Calculated properties

| compound | space group | system | method | remark | result | expt. |
|---|---|---|---|---|---|---|
| HfTiN (hafnium titanium nitride) | Cmmm, #65 | ε = -3% along [010], all other strain components zero | DFT-LDA | - | density of states within about 0.2 eV of the Fermi level 0.456 states/eV per atom | - |
| Li2TaO2 (lithium tantalum oxide) | P-3m1, #164 | strained +1.5% in shear between [010] and [100] | vdW-DF-cx | - | density of states within about 0.2 eV of the Fermi level 0.171 states/eV per atom; energy relative to the unstrained cell 0.229 meV/atom; shear stress 0.531 GPa | - |
| RhIrO4 (rhodium iridium oxide) | Cmmm, #65 | +1.6% uniaxial deformation along [001] | DFT (PBEsol) | - | density of states within about 0.2 eV of the Fermi level 0.510 states/eV per atom; energy relative to the unstrained cell 3.940 meV/atom; uniaxial stress, positive in tension 7.612 GPa | - |
| AgCu3Ni2Sn2 | Pm | - | DFT (PBE) | - | density of states within about 0.2 eV of the Fermi level 0.424 states/eV per atom | - |
| PtNiCu3 intermetallic | R3m, #160 | under biaxial strain of +3% in the (0001) plane | DFT-LDA | - | density of states within about 0.2 eV of the Fermi level 0.846 states/eV per atom; spin polarisation near the Fermi level -37.35 %; largest spin moment on one atom 0.336 μB | - |
| MgSiAs2 | R-3m, #166 | - | DFT (PBEsol) | - | density of states within about 0.2 eV of the Fermi level 0.410 states/eV per atom; mean Fermi velocity 6.480 10⁵ m/s | - |
| HgZn2PBi | P4mm, #99 | - | DFT-LDA | doubtful | density of states within about 0.2 eV of the Fermi level 0.302 states/eV per atom | - |
| B2 AlNi | - | - | DFT (PBEsol) | - | density of states within about 0.2 eV of the Fermi level 0.414 states/eV per atom; mean Fermi velocity 7.345 10⁵ m/s; shear modulus (Hill average) 77.83 GPa; Young's modulus (Hill average) 203.2 GPa; elastic constant C11 222.9 GPa; elastic constant C12 149.2 GPa | shear modulus 76 GPa, Young's modulus 188 GPa (B2, polycrystal, 298 K, stoichiometric), C11 212 GPa (B2, single crystal, 298 K), C12 143.2 GPa (B2) |
| BaCo2Bi2O (barium cobalt bismuth oxide) | P4/mmm, #123 | - | DFT (PBE) | - | density of states within about 0.2 eV of the Fermi level 1.071 states/eV per atom; spin polarisation near the Fermi level -27.98 %; largest spin moment on one atom 1.401 μB | - |
| Hf4CN3 | Pmmm | - | DFT (PBE) | - | density of states within about 0.2 eV of the Fermi level 0.285 states/eV per atom | - |
| tetragonal MoO2 | - | - | DFT (PBEsol) | - | density of states within about 0.2 eV of the Fermi level 0.526 states/eV per atom; spin polarisation near the Fermi level 31.42 %; largest spin moment on one atom 1.658 μB | - |
| Pd2Ge (palladium germanide) | P63/mmc, #194 | lattice fixed to that of Pd2Si | DFT-LDA | - | density of states within about 0.2 eV of the Fermi level 0.471 states/eV per atom | - |
| MgHfOs2C4 (magnesium hafnium osmium carbide) | P4mm, #99 | - | rSCAN | - | density of states within about 0.2 eV of the Fermi level 0.482 states/eV per atom | - |
| AuCdSb (gold cadmium antimonide) | F-43m, #216 | - | DFT (PBEsol) | - | density of states within about 0.2 eV of the Fermi level 0.284 states/eV per atom; mean Fermi velocity 9.174 10⁵ m/s | - |
| Nb2S3Se | P3m1, #156 | under biaxial strain of -2% in the (0001) plane | DFT-LDA | - | density of states within about 0.2 eV of the Fermi level 0.862 states/eV per atom | - |
| Ru7Co | P4/mmm | - | DFT (PBEsol) | - | density of states within about 0.2 eV of the Fermi level 1.123 states/eV per atom | - |
| CoCu intermetallic | P3m1, #156 | under biaxial strain of -0.75% in the (0001) plane | optB88-vdW | - | density of states within about 0.2 eV of the Fermi level 0.734 states/eV per atom; spin polarisation near the Fermi level -53.38 %; largest spin moment on one atom 1.554 μB; energy relative to the unstrained cell 1.321 meV/atom; mean in-plane stress, positive in tension -2.771 GPa | - |
| MnFe2Ni3 intermetallic | C2/m, #12 | - | DFT (PBEsol) | - | density of states within about 0.2 eV of the Fermi level 1.383 states/eV per atom; spin polarisation near the Fermi level 0.73 %; largest spin moment on one atom 2.140 μB | - |
| Al2B2N3Sb | P3m1, #156 | pressurized to 5 GPa | DFT (PBEsol) | - | density of states within about 0.2 eV of the Fermi level 0.185 states/eV per atom | - |
| eta-InCu2 | - | - | LAK | - | density of states within about 0.2 eV of the Fermi level 0.169 states/eV per atom | - |
| TiCu | R-3m | - | DFT (PBEsol) | - | density of states within about 0.2 eV of the Fermi level 1.088 states/eV per atom; mean Fermi velocity 3.459 10⁵ m/s | - |
| CaBGeO | P4/nmm | - | DFT (PBEsol) | doubtful | density of states within about 0.2 eV of the Fermi level 0.179 states/eV per atom | - |
| HfZrTi2Si4 (hafnium zirconium titanium silicide) | Pm, #6 | - | r²SCAN+rVV10 | - | density of states within about 0.2 eV of the Fermi level 0.264 states/eV per atom | - |
| BaHgPb intermetallic | C2/m, #12 | - | DFT (PBE) | - | density of states within about 0.2 eV of the Fermi level 0.256 states/eV per atom | - |
| rock-salt ScSb | Fm-3m | +2% uniaxial strain along [001], other dimensions held | DFT-LDA | - | density of states within about 0.2 eV of the Fermi level 0.189 states/eV per atom; mean Fermi velocity 6.803 10⁵ m/s; energy relative to the unstrained cell 4.786 meV/atom; uniaxial stress, positive in tension 3.220 GPa | - |
| ZrWGa6 | C2/m | +2% biaxial strain in the (010) plane, other dimensions held | DFT (PBE) | - | density of states within about 0.2 eV of the Fermi level 0.352 states/eV per atom; energy relative to the unstrained cell 10.29 meV/atom; mean in-plane stress, positive in tension 4.845 GPa | - |
| Sr2CuCoO6 (strontium copper cobalt oxide) | P4/mmm, #123 | +2% uniaxial deformation along [100] | DFT (PBE) | - | density of states within about 0.2 eV of the Fermi level 0.600 states/eV per atom; spin polarisation near the Fermi level -59.82 %; largest spin moment on one atom 1.901 μB | - |
| δ-TiN | - | - | DFT (r2SCAN) | - | density of states within about 0.2 eV of the Fermi level 0.409 states/eV per atom; mean Fermi velocity 7.299 10⁵ m/s | - |
| Al2SeTe2 | R-3m, #166 | - | LDA (VWN) | - | density of states within about 0.2 eV of the Fermi level 0.293 states/eV per atom | - |
| GeSiCSn | P3m1, #156 | - | DFT-LDA | - | density of states within about 0.2 eV of the Fermi level 0.215 states/eV per atom | - |
| Hf2WN3 (hafnium tungsten nitride) | Immm, #71 | pressurized to 12 GPa | vdW-DF-cx | - | density of states within about 0.2 eV of the Fermi level 0.319 states/eV per atom | - |
| La8Te (lanthanum telluride) | P-62m, #189 | strained +3% in shear between [11-20] and [1-100] | DFT (PBEsol) | - | density of states within about 0.2 eV of the Fermi level 1.486 states/eV per atom; energy relative to the unstrained cell 1.212 meV/atom; shear stress 0.378 GPa | - |